DFT results

At the r2SCAN+rVV10 level, Li$_{2}$GeWO$_{6}$ in R3 shows an atomic volume of 10.1 Å³/atom. According to r2SCAN+U, FeHF$_{4}$ in Imma has an atomic volume of 9.9 Å³/atom. According to r2SCAN+D4, Bi2Te in P-3m1 has an atomic volume of 35.4 Å³/atom. According to HSE06, cubic double perovskite Sr$_{2}$GaSbO$_{6}$ has an atomic volume of 12.2 Å³/atom. At the r2SCAN+rVV10 level, SrCdSnSe$_{4}$ in Ama2 shows an atomic volume of 29.1 Å³/atom. At the r2SCAN level, Re$_{2}$BeB in P3m1 shows an atomic volume of 11.1 Å³/atom. At the r2SCAN+rVV10 level, KAsF$_{6}$ in P3m1 shows an atomic volume of 15.3 Å³/atom. In experiments on KAsF6 (R-3), the volume is 14.17 Å³/atom (291 K, diffraction). At the r2SCAN+rVV10 level, CaBrCl in Pnma shows an atomic volume of 27.4 Å³/atom. According to r2SCAN, elpasolite Cs$_{2}$NaScF$_{6}$ has an atomic volume of 17.2 Å³/atom. At the r2SCAN level, KCuHfS$_{3}$ in Cmcm shows an atomic volume of 21.3 Å³/atom. According to r2SCAN+D4, Hg$_{2}$TaOF$_{5}$ in P$\bar{1}$ has an atomic volume of 17.0 Å³/atom. According to r2SCAN, ZnF$_{2}$ in Pnma (nonmagnetic calculation) has an atomic volume of 12.1 Å³/atom. In the lab, ZnF2 (P42/mnm) shows a volume of 11.55 Å³/atom (diffraction).